{"compound": "thorium germanate", "space_group": "I41/a, #88", "system": "(001) in-plane biaxial strain of +0.75%", "observed": "unstrained ThGeO4 (I41/amd): refractive index 1.954 (at 589 nm, along c, polarizing microscope)", "method": "DFT (r2SCAN)", "lowest optical-branch frequency at the BZ center (negative for an imaginary mode) [cm-1]": 112.3, "⟨ε∞⟩": 4.120, "isotropically averaged refractive index n(λ → ∞)": 2.030, "birefringence (ne − no)": -0.005}
{"compound": "hexagonal GST-147", "space_group": "P-3m1, #164", "method": "rev-vdW-DF2", "lowest optical-branch frequency at the BZ center (negative for an imaginary mode) [cm-1]": 15.46}
{"compound": "CoAuIn2", "space_group": "Cmmm", "method": "PET-OMat-S (machine-learned potential)", "lowest optical-branch frequency at the BZ center (negative for an imaginary mode) [cm-1]": -37.66}
{"compound": "Mn3Co2NiGe6", "space_group": "Cmmm, #65", "method": "PET-OMat-S (machine-learned potential)", "lowest optical-branch frequency at the BZ center (negative for an imaginary mode) [cm-1]": -79.18}
{"compound": "Ni2Mo", "space_group": "P63/mmc", "method": "EAM (force field)", "lowest optical-branch frequency at the BZ center (negative for an imaginary mode) [cm-1]": 60.29}
{"compound": "Sc2GaN3", "space_group": "P-3m1, #164", "system": "in the Sc2AlN3 lattice", "method": "SevenNet-l3i5 (machine-learned potential)", "lowest optical-branch frequency at the BZ center (negative for an imaginary mode) [cm-1]": 96.82}
{"compound": "Hg2SeTe", "space_group": "P-4m2", "system": "on the lattice of Cd2SeTe", "method": "DFT (PBE)", "lowest optical-branch frequency at the BZ center (negative for an imaginary mode) [cm-1]": 11.71}
{"compound": "AlW2", "space_group": "Fmmm, #69", "method": "MACE-MPA-0 (machine-learned potential)", "lowest optical-branch frequency at the BZ center (negative for an imaginary mode) [cm-1]": 59.49}
{"compound": "fluorite calcium fluoride", "system": "+1% strain applied along the [001] axis", "method": "MACE-MPA-0 (machine-learned potential)", "lowest optical-branch frequency at the BZ center (negative for an imaginary mode) [cm-1]": 206.0}
{"compound": "YInP2", "space_group": "P4/mmm, #123", "method": "rVV10", "lowest optical-branch frequency at the BZ center (negative for an imaginary mode) [cm-1]": 38.28}
{"compound": "GaAlAsSb", "space_group": "R3m, #160", "system": "+2.4% biaxial strain in (0001), no Poisson relaxation", "method": "DFT (PBEsol)", "lowest optical-branch frequency at the BZ center (negative for an imaginary mode) [cm-1]": 51.66}
{"compound": "KNaZn2F6", "space_group": "Fm-3m, #225", "system": "pressurized to 9 GPa", "method": "PET-OMAD-S (machine-learned potential)", "lowest optical-branch frequency at the BZ center (negative for an imaginary mode) [cm-1]": -136.1}